{"compound": "Cs3ClI2", "space_group": "No. 164", "method": "MACE-MPA-0 (machine-learned potential)", "bulk modulus [GPa]": 8}
{"compound": "LaIrGe3", "space_group": "No. 107", "method": "rev-vdW-DF2", "computed bandgap energy [eV]": 0.00, "measured": "band gap = 0 eV (a metal, no gap)"}
{"compound": "AlBNP", "space_group": "No. 25", "method": "OFR2", "volume per atom [A^3/atom]": 11.2}
{"compound": "SrH2CdO2Cl2", "space_group": "No. 156", "method": "evGW0@r2SCAN", "computed minimum direct energy gap [eV]": 5.676}
{"compound": "alpha-GeTe", "space_group": "R3m", "system": "at 1 GPa", "method": "r²SCAN", "lowest ω_opt(Γ) (< 0 if imaginary) [cm-1]": 99.39, "lattice thermal conductivity in the c direction at 300 K [W/(m K)]": 2.568, "measured": "GeTe (R3m) at ambient pressure: thermal conductivity = 5.9 W/(m K)"}
{"compound": "KIrS2", "space_group": "No. 156", "method": "PET-OMat-S (machine-learned potential)", "lowest ω_opt(Γ) (< 0 if imaginary) [cm-1]": 86.39}
{"compound": "Mg2CdTeSe2", "space_group": "Cc", "method": "PBEsol", "enthalpy of formation [eV per atom]": -0.88}
{"compound": "FePS", "space_group": "No. 14", "method": "evGW@r2SCAN", "computed bandgap energy [eV]": 0.90, "measured": "band gap = 0.25 eV (arsenopyrite type, ceramic, thermal gap, from resistivity above 500 K, resistivity vs temperature)"}
{"compound": "Ta3GaC2", "space_group": "No. 194", "method": "PET-OMAD-S (machine-learned potential)", "enthalpy of formation [eV per atom]": -0.62}
{"compound": "Zr4Mo4Al3Ga", "space_group": "Amm2", "system": "-2.4% biaxial strain in the (001) plane", "method": "PBEsol", "volume per atom [A^3/atom]": 17.2}
{"compound": "Nb3Ru4Cu", "space_group": "I4/mmm", "system": "-2.4% biaxial strain in the (001) plane", "method": "HSE06", "electronic density of states near the Fermi level (within about 0.2 eV) [states/eV per atom]": 0.193}
{"compound": "Y3GeC", "space_group": "Pm-3m", "method": "HSE06", "computed bandgap energy [eV]": 0.00}
{"compound": "CdZn2SSe2", "space_group": "No. 8", "system": "under uniaxial strain of +3% in the [100] direction", "method": "r²SCAN", "computed minimum direct energy gap [eV]": 1.448}
{"compound": "CaRuPb2O6", "space_group": "No. 148", "method": "OFR2", "enthalpy of formation [eV per atom]": -1.55}
{"compound": "SrNiBr6", "space_group": "R-3m", "method": "PBEsol", "elastic stiffness constant C33 [GPa]": 62.15, "elastic stiffness constant C44 [GPa]": 20.68, "Voigt-Reuss-Hill Poisson ratio ν_VRH": 0.265, "longitudinal wave speed cL in a polycrystal [km/s]": 2.506, "aggregate shear-wave velocity VS [km/s]": 1.417, "Debye characteristic temperature from elastic data [K]": 154.3}
{"compound": "TaNbAu3", "space_group": "No. 63", "method": "WC", "enthalpy of formation [eV per atom]": -0.11}
{"compound": "LiZn2ScO4", "space_group": "I-42m", "method": "r²SCAN", "ρ [g cm⁻³]": 4.295, "avg. NN distance rNN [Å]": 1.976, "length of lattice vector a [Å]": 4.548, "c [Å]": 9.222, "mean Sc-site bond distance (CN = 4) [Å]": 1.984}
{"compound": "CaSnO3", "space_group": "Imma", "method": "r2SCAN+rVV10", "remark": "doubtful: it includes the strain energy of another functional's geometry", "enthalpy of formation [eV per atom]": -2.61}
{"compound": "Rb2PbSb2", "space_group": "No. 72", "method": "r²SCAN", "remark": "without LO-TO splitting", "highest-frequency Γ mode without LO–TO splitting [cm-1]": 150}
{"compound": "Ba2SrCdS4", "space_group": "No. 65", "method": "r²SCAN", "computed bandgap energy [eV]": 1.76}
{"compound": "Y2SnN2", "space_group": "No. 139", "method": "MACE-MPA-0 (machine-learned potential)", "remark": "doubtful: it relaxed to a cell whose proportions differ from the given one's by over 8%", "volume per atom [A^3/atom]": 18.5}
{"compound": "L-Mg2NF", "system": "(110) plane strained biaxially by +1%", "method": "PBEsol", "volume per atom [A^3/atom]": 11.1, "measured": "unstrained Mg2NF (I41/amd): volume = 11.00 Å³/atom (diffraction)"}
{"compound": "Mg2GeSiAs4", "space_group": "I-4", "system": "on the lattice of Mg2SnSiAs4", "method": "CAM-B3LYP", "computed bandgap energy [eV]": 3.98}
{"compound": "Ba2Zn4Bi3P", "space_group": "No. 21", "method": "r²SCAN", "volume per atom [A^3/atom]": 26.3}